{"compound": "hexagonal cadmium sulfide (11-20) surface", "system": "slab thickness = 8.3 Å", "method": "DFT (LDA)", "computed direct band gap [eV]": 1.686, "experimental value": "bulk CdS (P63mc): band gap 2.4 eV (295 K)"}
{"compound": "orthorhombic GaAl5As6", "space_group": "Pmm2", "system": "P substituting for As (site 1 of 4), 1 out of 12", "method": "RPBE", "remark": "doubtful: it includes the strain energy of another functional's geometry", "ΔE_sub [eV]": -0.20}
{"compound": "orthorhombic cerium monosilicide (CeSi)", "space_group": "Pnma", "method": "DFT-PBE", "a-axis lattice constant [Å]": 8.180, "cell parameter along the b axis [Å]": 3.889, "c lattice constant [Å]": 5.852, "ρ [g/cm3]": 6.001, "average nearest-neighbor distance [Å]": 2.755, "minimum atomic pair distance r_min [Å]": 2.474, "experimental value": "a = 8.301, b = 3.966, c = 5.965 Å (295 K, neutron powder diffraction, on the paper's own axes), density 5.67 g/cm³ (X-ray density)"}
{"compound": "1T-TiS2", "space_group": "P-3m1", "method": "DFT-r2SCAN", "remark": "doubtful: the average over energy may be far from the value at the Fermi level itself, and can even change the other way", "D(E) averaged from about 0.4 eV below to about 0.4 eV above E_F [states/eV per atom]": 0.128}
{"compound": "monoclinic beryllium chloride (BeCl2)", "space_group": "C2/c", "system": "Br substituting for Cl, 1 out of 20", "method": "r²SCAN+rVV10", "computed largest eigenvalue gap in the neighborhood of the Fermi level [eV]": 6.722, "computed gap between the highest occupied and lowest unoccupied levels [eV]": 6.722}
{"compound": "Cd2PI", "space_group": "P3m1", "system": "(11-20) surface, 4.3 Å film", "method": "DFT-PBE", "remark": "doubtful: it includes the strain energy of another functional's geometry", "surface formation energy [J/m^2]": 0.22}
{"compound": "MgCu2-type YNi2", "method": "vdW-DF-C09", "D(E) averaged from about 0.4 eV below to about 0.4 eV above E_F [states/eV per atom]": 0.641}
{"compound": "tetragonal Pt3Ni3Sb2", "space_group": "P-4m2", "system": "neutral vacant Sb site (next to 8 Ni and 4 Pt), periodic cell with 32 atoms", "method": "DFT-PBEsol", "D(E) averaged from about 0.4 eV below to about 0.4 eV above E_F [states/eV per atom]": 0.760}
{"compound": "trigonal Mo2SSe3", "space_group": "P3m1", "system": "neutral vacant Mo site (next to 3 S and 3 Se), periodic cell with 24 atoms", "method": "PBE+rVV10L", "remark": "doubtful", "M_tot per cell [μB]": 0.307, "largest local magnetic moment (spin contribution) [μB]": 0.061}
{"compound": "cubic CuAg3I4", "space_group": "P-43m", "method": "PBE0", "computed energy band gap [eV]": 3.11}
{"compound": "cubic Cs2AgYBr6", "space_group": "Fm-3m", "system": "neutral vacant Br site, periodic cell with 30 atoms", "method": "r²SCAN+rVV10", "M_tot per cell [μB]": 1, "largest local magnetic moment (spin contribution) [μB]": 0.221}
{"compound": "trigonal Ga3AlN4 (11-20) surface", "space_group": "P3m1", "system": "slab thickness = 6.3 Å", "method": "DFT-PBEsol", "E_vac − E_VBM [eV]": 5.92}
{"compound": "wurtzstannite silver zinc tin sulfide", "method": "HSE06+D3(BJ)-ATM", "computed largest eigenvalue gap in the neighborhood of the Fermi level [eV]": 1.489, "computed gap between the highest occupied and lowest unoccupied levels [eV]": 1.489}
{"compound": "B2 BeCo (110) surface", "system": "slab thickness = 10.9 Å", "method": "DFT-PBEsol", "work function Φ [eV]": 5.07}
{"compound": "tetragonal MoFeCuMg (110) surface", "space_group": "P4mm", "system": "slab thickness = 5.6 Å", "method": "RPBE", "net magnetization [μB/atom]": 0.60}
{"compound": "orthorhombic InGaS2 (100) surface", "space_group": "Pmn21", "system": "slab thickness = 7.5 Å", "method": "DFT-PBEsol", "surface formation energy [J/m^2]": 0.54}